Ca₂La₂PdPt₂ intermetallic in C2/m, no. 12 was studied in r2SCAN meta-GGA, where its intensity reflection coefficient at 450 nm equals 36 %, its intensity reflection coefficient at 550 nm equals 42 %, its intensity reflection coefficient at 633 nm equals 46 % and its intensity reflection coefficient at 650 nm equals 46 %.

V₂AuSn intermetallic in I4/mmm, no. 139 was studied in r2SCAN meta-GGA, where its per-atom electron population of the occupied V(3d) states equals 4.0, its centre of gravity of the occupied V 3d states with respect to the Fermi energy equals -1.69 eV, its per-atom electron population of the occupied Au(5d) states equals 9.6, its centre of gravity of the occupied Au 5d states with respect to the Fermi energy equals -5.62 eV, its per-atom electron population of the occupied Sn(5s) states equals 1.4 and its centre of gravity of the occupied Sn 5s states with respect to the Fermi energy equals -8.58 eV.

Sc4Pd2AuGa in R-3m was studied in r2SCAN meta-GGA, where its per-atom electron population of the occupied Ga(4s) states equals 1.3, its centre of gravity of the occupied Ga 4s states with respect to the Fermi energy equals -6.55 eV, its per-atom electron population of the occupied Ga(4p) states equals 2.8 and its centre of gravity of the occupied Ga 4p states with respect to the Fermi energy equals -2.37 eV.

RbCaICl2 in P4/mmm was studied in r²SCAN+rVV10, where its computed smallest direct gap including spin–orbit coupling (SOC) equals 4.95 eV.

YZnTe2 in Amm2 was studied in r²SCAN+rVV10, where its mean atomic volume equals 26.0 Å³ per atom.

K₅AgI₄ (potassium silver iodide) in I4/mmm, no. 139 was studied in r²SCAN+rVV10, where its mean atomic volume equals 42.5 Å³ per atom.

CaCo₂F₆ (calcium cobalt fluoride) in P-31m, no. 162 was studied in r²SCAN+U, where its band-gap shift per unit pressure equals -11.2 meV/GPa, its computed change in band gap per unit volumetric strain equals 0.90 eV, its computed dE_g^dir/d ln V equals 0.90 eV, its d ln M/d ln V equals 0.00 and its incompressibility K equals 80.6 GPa.

Na₂MnPuS₄ (sodium manganese plutonium sulfide) in P2/m, no. 10 was studied in r2SCAN meta-GGA, where its per-atom electron population of the occupied Mn(3d) states equals 5.3, its mean energy of the filled manganese 3d states measured from the valence band edge equals -2.74 eV, its per-atom electron population of the occupied Pu(6d) states equals 2.4, its per-atom electron population of the occupied Pu(5f) states equals 5.1, its mean energy of the filled plutonium 5f states measured from the valence band edge equals -1.62 eV and its per-atom electron population of the occupied S(3p) states equals 4.8.

Sr₅Ga₂Bi₆ intermetallic in Pbam, no. 55 was studied in r²SCAN+rVV10, where its mean Bader atomic volume of strontium equals 21.3 Å³, its mean Bader atomic volume of gallium equals 23.9 Å³ and its mean Bader atomic volume of bismuth equals 48.7 Å³.

Ce3CI5 in P-1 was studied in r²SCAN+U, where its mean Bader charge on cerium atoms equals 1.61 e, its mean Bader charge on carbon atoms equals -1.41 e and its mean Bader charge on iodine atoms equals -0.68 e.

C₁₅H₂₃NO in C2, no. 5 was studied in r²SCAN+rVV10 shifted to the HSE06 gap, where its direct absorption onset at α = 1 μm⁻¹ equals 5.14 eV, its computed E_onset − Eg equals 0.04 eV, its direct absorption onset at α = 10 μm⁻¹ equals 5.27 eV, its optical absorption coefficient for vertical transitions at a wavelength of 589 nm equals 0.00 per μm and its theoretical maximum power conversion efficiency of a 0.5 μm thick solar cell from direct absorption equals 0.0 %.

EuRuO4 in Pbcn was studied in r2SCAN meta-GGA, where its per-atom electron population of the occupied O(2p) states equals 4.8 and its mean energy of the filled oxygen 2p states measured from the valence band edge equals -3.19 eV.

K₃Ba₂NpO₆ (potassium barium neptunium oxide) in C2/m, no. 12 was studied in r2SCAN meta-GGA, where its net magnetic moment μ equals 0.17 μ_B/atom.

Experiment gives CaZnOS (P63mc) a band gap of 4.27 eV (powder, diffuse reflectance). calcium zinc oxysulfide (CaZnOS) in P6₃mc, no. 186 was studied in HSE06 hybrid DFT, where its computed energy gap equals 4.04 eV.

Within r2SCAN meta-GGA, Y₆Fe₂Zn intermetallic in Immm, no. 71 is found to have a mean Bader charge on yttrium atoms of 1.01 e, a mean Bader charge on iron atoms of -1.92 e and a mean Bader charge on zinc atoms of -2.22 e.

SrGa2Si2O8 in C2/c was studied in r²SCAN + SOC, where its magnitude of the valence-band spin splitting equals 0.00 meV, its valence-band spin-splitting coefficient α equals 0.00 eV Å, its spin splitting of the conduction band equals 0.00 meV and its spin-splitting coefficient α for conduction electrons equals 0.00 eV Å.

Within r²SCAN shifted to the HSE06 gap, ThCr2Si2-type TlCo2Se2 in I4/mmm is found to have a refractive index extrapolated to infinite wavelength of 3.73, an electronic contribution to the dielectric constant of 13.9, a refractive index at 589 nm of 3.87, a birefringence Δn at long wavelengths of 0.288, a birefringence Δn at 589 nm of 0.600 and a direct absorption onset at α = 1 μm⁻¹ of 1.10 eV.

Cs₃Sc₂Cl₉ (cesium scandium chloride) in R-3c, no. 167 was studied in HSE06 hybrid DFT, where its computed energy gap equals 5.40 eV.

Within r2SCAN meta-GGA, Mg4Ag2Al in R-3m is found to have a mean Bader charge on magnesium atoms of 1.47 e, a mean Bader charge on silver atoms of -2.43 e and a mean Bader charge on aluminum atoms of -1.04 e.

Sn-119 Mossbauer data on SnAs₂ (tin arsenide) in Pbam, no. 55 was studied in r²SCAN+rVV10, where its average Mössbauer isomer shift (IS) referenced to CaSnO₃ or SnO₂ equals 1.91 mm/s.

Within r2SCAN meta-GGA, calcium monosilicide (CaSi) in Pnma, no. 62 is found to have a Ca 3d PDOS at EF (states/eV/Ca atom) of 0.37 and a Si 3p PDOS at EF (states/eV/Si atom) of 0.17.

Ag₂AuZn₈ intermetallic in C2/m, no. 12 was studied in r2SCAN meta-GGA, where its interband ε2 at 3 eV equals 9.8 and its interband ε2 at 5 eV equals 2.9.

Within r2SCAN meta-GGA, DyCo₂Ge₂ (dysprosium cobalt germanide) in I4/mmm, no. 139 is found to have a total magnetic moment without the 4f contribution of 0.00 μB per formula unit.

Sr₂CrTaO₆ (strontium chromium tantalum oxide) in I4/m, no. 87 was studied in r²SCAN+U, where its ΔEf equals -3.21 eV per atom.